[DD-r2SCANH with spin-orbit coupling] YBiV2O8 (I-4m2, #119): calculated bandgap = 4.59 eV; vs experiment: Bi0.5Y0.5VO4 (alloy, I41/amd): band gap 2.7 eV (diffuse reflectance onset)
[DFT-HSE06] RbLi4F5 (F-43m): calculated bandgap = 7.55 eV
[DFT-HSE06] cesium lead chloride (C2/c, #15): calculated bandgap = 4.69 eV
[GW (G0W0 from r2SCAN)] SrCaGe (Pnma), start: r²SCAN: calculated bandgap = 1.02 eV
[PBE0] BaPb2F6 (I4/mmm): calculated bandgap = 6.20 eV
[DFT-HSE06] B1 lead sulfide: calculated bandgap = 0.87 eV; vs experiment: band gap 0.41 eV (direct)
[DFT-HSE06] chalcopyrite ZnGeAs2 (I-42d): calculated bandgap = 1.04 eV; vs experiment: band gap 1.15 eV
[r2SCAN+rVV10] Hg2SiSe4 (I-4, #82): calculated bandgap = 1.14 eV
[DFT-r2SCAN] CsMoF4 (P-62m, #189): calculated bandgap = 2.66 eV
[DFT-HSE06] Pb2BiO2I3 (P4mm, #99): calculated bandgap = 0.99 eV
[DFT-PBE] Ca2CoWO6 (P21/c, #14): calculated bandgap = 0.33 eV
[DFT-r2SCAN] NaSn2As2 (R-3m, #166): calculated bandgap = 0.00 eV; vs experiment: band gap 0 eV (a metal, no gap)
[DFT-HSE06] Rb4Na2Pd3H6 (C2/m, #12): calculated bandgap = 1.05 eV
[GW (G0W0 from HSE06)] rubidium permanganate (I41/a, #88), start: HSE06: calculated bandgap = 5.20 eV
[r2SCAN+rVV10] K3Rh8Sb8 (I4/mmm, #139): calculated bandgap = 0.00 eV
[DFT-r2SCAN] ThOs2 (Fd-3m): calculated bandgap = 0.00 eV
[DFT-HSE06] RbAu3Se2 (P-3m1, #164): calculated bandgap = 2.61 eV
[DFT-HSE06] MoNCl3 (P-1): calculated bandgap = 2.69 eV
[r2SCAN+U] Al7CrO10(OH)4 (P1, #1): calculated bandgap = 4.24 eV
[DFT-HSE06] Li2BeH(NH2)3 (P1, #1): calculated bandgap = 5.23 eV
[DFT-HSE06] CdZnNCl (Pnma, #62): calculated bandgap = 2.87 eV
[DFT-r2SCAN] VMoReB6 (P3m1, #156): calculated bandgap = 0.00 eV
[DFT-HSE06] CsSmZnTe3 (Cmcm, #63) (remark: 4f levels left out): calculated bandgap = 2.08 eV
[DFT-HSE06] Tl2Ag3InTe4 (P42/mcm, #132): calculated bandgap = 0.35 eV